DFT results

According to PBEsol, WTeO6 (Pmm2, orthorhombic) has an atomic volume of 13.7 Å^3/atom.

At the PBEsol level, InAg (R-3m, rhombohedral) shows an atomic volume of 20.0 Å^3/atom.

At the PBE level, PbEuTe2 (R-3m, rhombohedral) shows an atomic volume of 35.6 Å^3/atom.

At the MACE-MPA-0 (machine-learned potential) level, Mg2Tl3As3 (P4mm) (remark: doubtful: it relaxed to a cell whose proportions differ from the given one's by over 8%) shows an atomic volume of 25.2 Å^3/atom.

According to r2SCAN, ScAuAl (F-43m) has an atomic volume of 20.9 Å^3/atom.

At the PBE level, δ′-NbN (P63/mmc) shows an atomic volume of 11.1 Å^3/atom. Experimentally, it has a volume of 10.55 Å³/atom (diffraction).

At the rev-vdW-DF2 level, PbSiCSn (Pmm2, orthorhombic) (-2% strain applied along the [010] axis) shows an atomic volume of 22.3 Å^3/atom.

According to LDA, Na3As (P63/mmc) has an atomic volume of 23.4 Å^3/atom. In experiments on it, the volume is 25.17 Å³/atom (diffraction).

According to PBEsol, TaNb2P3 (Cm) (Cm order with 42% unlike pairs) has an atomic volume of 15.5 Å^3/atom.

According to EAM (force field), NiCu2Al (F-43m) (at 3 GPa) has an atomic volume of 12.7 Å^3/atom.

At the vdW-DF level, ordered HgS0.5Te0.5 (P3m1, trigonal) (biaxially strained by +1% in the (0001) plane) shows an atomic volume of 33.9 Å^3/atom.

At the LDA level, GeO2 (germania) (I41/amd, tetragonal) shows an atomic volume of 10.1 Å^3/atom. Measurements on GeO2 (P42/mnm) find a volume of 9.23 Å³/atom (diffraction).

According to PBE, AlGa3P2As2 (Cm, monoclinic) has an atomic volume of 22.2 Å^3/atom.

At the SevenNet-0 (machine-learned potential) level, L12 Mg3In (Pm-3m) shows an atomic volume of 22.8 Å^3/atom.

According to r2SCAN, Al2Ti (Fm-3m, cubic) has an atomic volume of 19.8 Å^3/atom. In the lab, Al2Ti (Cmmm) shows a volume of 16.09 Å³/atom (diffraction).

At the MACE-MPA-0 (machine-learned potential) level, PbSrHf2O6 (Fm-3m) shows an atomic volume of 14.3 Å^3/atom.